First-principles data

Crystal  Space group  System  Method  Work function Φ [eV]  observed
cubic Tc₂WHf  Fm3̄m, No. 225  (331)-oriented surface  r²SCAN  4.1  -
orthorhombic Cu₂PdTi₂  Immm, No. 71  (015)-oriented surface  r²SCAN  4.3  -
monoclinic RuZnO₄  P2/c, No. 13  (111̄)-oriented surface  r²SCAN  6.6  -
monoclinic W₃CaO₉  P2₁/m, No. 11  (102̄)-oriented surface  r²SCAN  4.3  -
half-Heusler yttrium platinum antimonide  -  (100)-oriented surface  GGA-PBEsol  3.7  -
tetragonal GaY₂LiO  P4/mmm, No. 123  (211)-oriented surface  r²SCAN  2.9  -
monoclinic PtSc₃Ge₃  C2/m, No. 12  (001)-oriented surface  r²SCAN  4.4  -
tetragonal Ga₄Ti₂Sc  I4/mmm, No. 139  (101)-oriented surface  r²SCAN  4.5  -
monoclinic TiHf₂N₂  C2/m, No. 12  (010)-oriented surface  r²SCAN  3.4  -
tetragonal BeOs₃Ti₄  P4/mmm, No. 123  (104)-oriented surface  r²SCAN  4.5  -
monoclinic Au₂Ni₄Si₇  C2/m, No. 12  (201̄)-oriented surface, no spin  r²SCAN  4.9  -
L21 GaTaNi₂  -  (331)-oriented surface, no spin  r²SCAN  4.8  -
hexagonal NiMg₂  P6₂22, No. 180  (202̄1)-oriented surface, no spin  r²SCAN  3.7  -
Y3ZnIn2  P-3m1  (11-20) surface  r²SCAN  3.7  -
Ta4NiGa  P4/nbm  (101) surface, no spin  r²SCAN  4.3  -
tetragonal titanium diantimonide  I4/mcm, No. 140  (312)-oriented surface  r²SCAN  4.5  -
MnFe6Al3  P21/m  (10-2) surface  r²SCAN  4.2  -
B2 FeCo  Pm-3m  (211) surface  r²SCAN  4.2  -
trigonal Co₃MnGe₂  P3̄m1, No. 164  (101̄2)-oriented surface  r²SCAN  4.6  -
GdNi3  R-3m  (10-11) surface  r²SCAN  3.1  -
hexagonal Ni₉NbSc₂  P6₃/mmc, No. 194  (101̄1)-oriented surface, no spin  r²SCAN  4.1  -
cubic OsGe  P2₁3, No. 198  (110)-oriented surface  r²SCAN  5.1  -
tetragonal Al₃Cr  I4/mmm, No. 139  (213)-oriented surface  r²SCAN  4.3  -
tetragonal Pt₂MnTi  I4/mmm, No. 139  (213)-oriented surface  r²SCAN  4.3  -
orthorhombic AlCoSi  Pnma, No. 62  (111)-oriented surface, no spin  r²SCAN  4.5  -
BaNiH4  Cmcm  (010) surface, no spin  r²SCAN  2.8  -
tetragonal InPt₇Si₂  I4/mmm, No. 139  (114)-oriented surface  r²SCAN  5.2  -
rhombohedral Co₃FeZr₂  R3̄m, No. 166  (101̄7)-oriented surface  r²SCAN  3.7  -
hexagonal iron monostannide  -  (0001)-oriented surface  r²SCAN  4.7  FeSn (hexagonal kagome (alternating Fe3Sn and Sn2 layers), P6/mmm): work function = 4.1 eV (film, (0001) face, secondary electron cut-off photoemission)
L10 iron platinum  P4/mmm, No. 123  (201)-oriented surface  r²SCAN  4.5  -
Sc2Rh3Au3  Pmmm  (112) surface  r²SCAN  4.6  -
hexagonal Bi₃AgHf₅  P6₃/mcm, No. 193  (101̄0)-oriented surface  r²SCAN  4.1  -